DFT results

crystal & space group & system & method & remark & result & lab value \\
\hline
Bi12CdO20 & I23 & - & DFT-r2SCAN & - & magnetic moment per atom 0.03 μ_B/atom & - \\
Ni$_{12}$Sb$_3$As$_2$ & P2/m & (10$\bar{1}$) surface plane & DFT-r2SCAN & on (10−1), with the saddle 0.15 eV below the gas & activation barrier E$_a$ for dissociative adsorption of H$_2$(g) calculated with the r2SCAN functional 0 eV & - \\
PdMgSm$_2$O$_6$ & P2$_1$/c & - & DFT-r2SCAN & - & ρ 7.42 g cm⁻³; E$_{hull}$ (compound itself excluded from the hull) -32 meV/atom & - \\
Hg$_4$Pt$_3$Pd & P4/mmm & - & DFT-PBEsol & - & bulk elastic modulus 171 GPa & - \\
ScAlTe3 & Cmc21 & - & HSE06+D3 & - & computed min. direct gap 1.24 eV; computed band gap including spin-orbit coupling 0.95 eV; ρ 5.14 g cm⁻³; E$_{hull}$ (compound itself excluded from the hull) 6 meV/atom & - \\
Mn$_2$AsTe & P$\bar{6}$m2 & (10$\bar{1}$0) surface plane, slab: large & BEEF-vdW, on RPBE's structures & - & energy of adsorption E$_{ad}$ of oxygen at the BEEF-vdW level 0.08 eV & - \\
Au$_2$Hf$_3$B$_4$ & P$\bar{3}$m1 & - & DFT-r2SCAN & - & bulk elastic modulus 186 GPa & - \\
AlGeSe & R$\bar{3}$m & neutral selenium monovacancy, Se-rich & r2SCAN+rVV10 & - & defect formation energy 4.13 eV & - \\
Ca$_5$Mg$_4$As$_6$O$_{24}$ & I4$_1$22 & ion: Mn2+, site: Mg & r2SCAN+U, scaled to measurement & - & r²SCAN+U emission energy E$_{em}$ of Mn²⁺ 1.81 eV & - \\
OsRu$_2$FeGeSi$_3$ & P2$_1$ & (100) surface plane & DFT-r2SCAN & - & ΔE$_{ads}$ of undissociated CH$_4$ at the r²SCAN level -0.18 eV & - \\
Ni$_2$CsB$_2$ & Cmcm & - & DFT-r2SCAN & - & computed energy band gap 0.00 eV & - \\
ZnOsWMg & F$\bar{4}$3m & - & DFT-HSE06 & - & computed energy band gap 0.22 eV & - \\
ordered Sn$_{1.5}$Ge$_{0.5}$O$_3$ & R3 & - & evGW0 from r2SCAN & - & minimum direct band gap (evGW0) 4.75 eV & - \\
Re$_3$HfN$_6$ & P6$_3$/mcm & - & DFT-r2SCAN & - & ρ 11.99 g cm⁻³; E$_{hull}$ (compound itself excluded from the hull) -67 meV/atom; energy of cohesion 6.32 eV per atom; D(E$_F$) 0.35 per eV per atom & - \\
SbBr3 & R-3 & - & r2SCAN+rVV10 & - & atomic volume 35.2 Å³/atom & SbBr3 (P212121): volume = 34.39 Å³/atom (diffraction) \\
GaBe$_2$CuS$_4$ & I$\bar{4}$ & - & DFT-HSE06 & - & atomic volume 16.4 Å³/atom & - \\
ThNCl & R-3m & - & r2SCAN+rVV10 & - & formation enthalpy -2.44 eV per atom & - \\
Sc$_2$MgO$_4$ & Cmcm & - & DFT-r2SCAN & - & magnetic moment per atom 0.00 μ_B/atom & - \\
CsTh2I5 & Pbcm & - & r2SCAN+rVV10 & - & atomic volume 40.5 Å³/atom & - \\
SrZr(BO3)2 & R-3 & (0001) surface & DFT-r2SCAN & - & surface energy σ 0.87 J/m2 & - \\
Na7O3(OH) & R3m & - & r2SCAN+rVV10 & - & formation enthalpy -1.36 eV per atom & - \\
ferric arsenate & Pnma & - & r2SCAN+U+rVV10 & - & G-modulus 45 GPa; Young's modulus E 108 GPa & - \\
Pt4Br7F9 & P2 & - & rev-vdW-DF2 & - & magnetic moment per atom 0.00 μ_B/atom & - \\
BaCu2SnS4 & I222 & - & DFT-r2SCAN & - & bulk elastic modulus 33 GPa & - \\